First-principles data

According to PET-MAD-S 1.6 (machine-learned potential), HfSi5C6 (P3m1, No. 156) has a mean atomic volume of 11.3 Å^3/atom.

According to vdW-DF-C09, 2H-gallium(III) antimonide (+0.5% biaxial strain in the (0001) plane) has a mean atomic volume of 29.6 Å^3/atom.

At the DFT (PBEsol) level, alpha-PbO2-type germanium(IV) oxide shows a mean atomic volume of 9.5 Å^3/atom. As measured, GeO2 (P42/mnm) has a volume of 9.26 Å³/atom (diffraction).

At the r2SCAN meta-GGA level, Ba2ZrTiO6 (Fm-3m, No. 225) (+2% biaxial strain in the (001) plane) shows a mean atomic volume of 14.1 Å^3/atom.

At the SevenNet-l3i5 (machine-learned potential) level, FeCoNi2B2 (Fmm2, No. 42) (-1.2% uniaxial strain along [010]) shows a mean atomic volume of 8.8 Å^3/atom.

According to PET-OMat-S (machine-learned potential), HgZnSe2 (P3m1) (-1.2% uniaxial strain along [1-100]) has a mean atomic volume of 27.0 Å^3/atom.

At the DFT (PBEsol) level, Sc4GaN5 (Immm, No. 71) shows a mean atomic volume of 10.8 Å^3/atom.

At the DFT (PBE) level, ThCr2Si2-type PrCo2Si2 (I4/mmm, No. 139) (remark: doubtful: the cell may not be fully relaxed) shows a mean atomic volume of 15.4 Å^3/atom.

At the r2SCAN meta-GGA level, Si (C2/m) (-0.8% biaxial strain in the (001) plane) shows a mean atomic volume of 20.7 Å^3/atom. In the lab, unstrained Si (Fd-3m) shows a volume of 20.02 Å³/atom (300 K, diffraction).

At the DFT (PBEsol) level, cubic perovskite strontium zirconium trioxide shows a mean atomic volume of 14.1 Å^3/atom. Experiment gives SrZrO3 (Pnma) a volume of 13.79 Å³/atom (diffraction).

At the PET-OMat-S (machine-learned potential) level, NbCo2 (Fd-3m, No. 227) shows a mean atomic volume of 12.6 Å^3/atom. As measured, NbCo2 (Fd-3m) has a volume of 12.95 Å³/atom (diffraction).

At the PET-OMat-S+D3(BJ) (machine-learned potential) level, Cu2CdSnO4 (P-3m1, No. 164) (at 1 GPa) shows a mean atomic volume of 12.7 Å^3/atom.

At the DFT (PBEsol) level, NbMo (Cmmm, No. 65) shows a mean atomic volume of 16.4 Å^3/atom.

At the Buckingham (force field) level, brookite titanium(IV) oxide (-1% uniaxial strain along [001]) shows a mean atomic volume of 10.5 Å^3/atom. Experimentally, unstrained TiO2 (Pbca) has a volume of 10.72 Å³/atom (diffraction).

At the MACE-MPA-0 (machine-learned potential) level, In4Ga2As3Sb3 (C2) shows a mean atomic volume of 30.6 Å^3/atom.

According to PET-OMAD-S (machine-learned potential), MnP-type nickel monogermanide has a mean atomic volume of 13.1 Å^3/atom. In experiments on it, the volume is 13.40 Å³/atom (diffraction).

According to DFT (PBEsol), Ti2AgAl5 (P2) has a mean atomic volume of 16.1 Å^3/atom.

According to DFT (PBE), Sr2ZrRuO6 (P4/mmm, No. 123) (started as P4mm) has a mean atomic volume of 13.5 Å^3/atom.

At the DFT (PBEsol) level, GeSiCSn (P3m1, No. 156) shows a mean atomic volume of 18.4 Å^3/atom.

At the r2SCAN meta-GGA level, Si2GeO6 (C222, No. 21) (at 10 GPa) shows a mean atomic volume of 13.4 Å^3/atom.

At the CHGNet 0.3.0 (machine-learned potential) level, WTiO4 (Cmmm) (+2% biaxial strain in the (010) plane) (remark: doubtful: it relaxed to a cell whose proportions differ from the given one's by over 8%) shows a mean atomic volume of 11.9 Å^3/atom.

At the r2SCAN+D3(BJ) level, CuO2 (Cmcm) shows a mean atomic volume of 9.1 Å^3/atom. In experiments on CuO2 (Fmmm), the volume is 18.93 Å³/atom (diffraction).

According to PET-OMat-S (machine-learned potential), In5PAs2Sb2 (Cm, No. 8) (-1.2% biaxial strain in the (010) plane) has a mean atomic volume of 31.0 Å^3/atom.

According to WC, BiSbAs2O10 (P-1, No. 2) (+1% biaxial strain in the (100) plane) has a mean atomic volume of 14.5 Å^3/atom.